According to PET-OMat-S (machine-learned potential), SbTeSe3 (space group P21/m, no. 11) (at 1.5 GPa) (remark: doubtful: the cell's symmetry or starting geometry may have kept it from a lower structure) has a V/N of 29.6 Å³/atom.

According to vdW-DF-cx, LaCuO3 (space group R-3c, no. 167) (biaxially strained by +1% in the (0001) plane, cell otherwise fixed) has an electronic DOS in a window of about ±0.2 eV centered on the Fermi energy of 0.290 states/eV per atom, an energy relative to the unstrained structure of 2.817 meV atom⁻¹ and an average in-plane stress (σ_xx + σ_yy)/2 (tensile > 0) of 3.591 GPa.

According to AM05, Y2SeO6 (space group I-42m, no. 121) has a m_e* of 0.78 m_e.

At the AM05 level, Nb2Fe3Ni (space group R-3m) (spins up-up-down) shows a net magnetization of 0.03 μ_B/atom.

At the PBEsol+D3(BJ) level, β-NaFeO2-type zinc germanium dinitride shows a m_e* of 0.18 m_e.

At the r2SCAN+rVV10 level, C8H7ClO2Ru (space group P-1) shows a V/N of 11.3 Å³/atom.

At the SOGGA level, CoFe3Ni4 (space group P4/mmm, no. 123) (+1.5% [100]/[001] shear strain) shows an electronic DOS in a window of about ±0.2 eV centered on the Fermi energy of 0.751 states/eV per atom, a DOS spin polarization near E_F of -45.18 % and a largest atomic spin magnetic moment of 2.523 Bohr magnetons.

At the PET-MAD-S 1.6 (machine-learned potential) level, BaSnCl4 (space group P4/mmm, no. 123) (remark: without LO-TO splitting) shows a highest optical phonon frequency at Γ of 208 cm⁻¹.

According to DFT-LDA, In6Rh2Pt (space group P-3m1, no. 164) has a computed band gap E_g of 0.00 eV.

At the r2SCAN meta-GGA level, ordered TaMo0.75W0.25 (space group P4/mmm, no. 123) (constrained to the Ta4Nb3W lattice) shows a computed band gap E_g of 0.00 eV.

At the r2SCAN meta-GGA level, Mg2PbZnS4 (space group P3m1) (on the lattice of Mg2HgZnS4) (remark: doubtful) shows a hole effective mass m_h* harmonically averaged over directions of 1.339 m_e.

According to DFT (PBEsol), ordered ZnS0.5Se0.5 (space group Cm, no. 8) has a computed band gap E_g of 1.43 eV.

At the DFT (PBEsol) level, CuAgSb2N4 (space group I-4, no. 82) shows a min. optical phonon freq. at Γ (imag. as negative) of 53.54 cm⁻¹.

According to HSE06 hybrid DFT, ZnInAsS (space group R3m, no. 160) (constrained to the CdInAsS lattice) has a computed minimum direct band gap of 0.648 eV.

At the sX-LDA level, BaCu2TiS4 (space group I222, no. 23) (at 4.5 GPa) shows a computed minimum direct band gap of 1.494 eV.

In experiments on BiMnO3 (monoclinic distorted perovskite, C2/c), the band gap is 0.9 eV (powder, soft X-ray emission and absorption). At the AM05 level, bismuth manganese trioxide (BiMnO3) (space group C2/c, no. 15) (alternating spin-up and spin-down (100) planes) shows a computed band gap E_g of 0.32 eV.

According to DFT (PBEsol), Pt7Ge (space group Fm-3m, no. 225) (uniaxially strained by -1% along [110]) has a V/N of 14.9 Å³/atom.

At the r2SCAN meta-GGA level, CuAu5 (space group C2/m, no. 12) shows an electronic DOS in a window of about ±0.2 eV centered on the Fermi energy of 0.269 states/eV per atom.

According to MACE-MPA-0 (machine-learned potential), Co12PdRu3 (space group P-6m2, no. 187) has a G_Hill of 99.38 GPa, an isotropic Young's modulus in the Voigt–Reuss–Hill (VRH) scheme of 255.6 GPa, a stiffness matrix element C11 of 350.4 GPa, a stiffness matrix element C12 of 144.8 GPa, a stiffness matrix element C13 of 105.7 GPa and a stiffness matrix element C33 of 377.4 GPa.

According to HSE06 hybrid DFT, Lu2Cu2SrPbS6 (space group Amm2, no. 38) (+1.5% [100] uniaxial strain, lateral dimensions fixed) has a computed minimum direct band gap of 2.686 eV, a hole effective mass m_h* harmonically averaged over directions of 1.440 m_e, an energy relative to the unstrained structure of 1.624 meV atom⁻¹ and a uniaxial stress (+ tensile, − compressive) of 1.594 GPa.

According to r2SCAN meta-GGA, LiScHfCoCu2Al3 (space group Pm, no. 6) has a formation energy per atom of -0.32 eV atom⁻¹.

At the PET-OMat-S (machine-learned potential) level, Mn3Co5Pt2 (space group P3m1, no. 156) shows a stiffness matrix element C44 of 89.34 GPa, a Poisson's ratio (Hill) of 0.267, a longitudinal acoustic velocity (polycrystalline average) of 5.312 km s⁻¹, an isotropic aggregate V_S of 2.996 km s⁻¹ and an elastic-constant Debye temperature T_D of 435.1 K.

According to PET-OMat-S (machine-learned potential), Ir2CoRuSi2 (space group P3m1, no. 156) (remark: without LO-TO splitting) has a highest optical phonon frequency at Γ of 387 cm⁻¹.

At the r2SCAN meta-GGA level, LaAlS3 (space group R-3c) shows a hole effective mass m_h* harmonically averaged over directions of 0.495 m_e.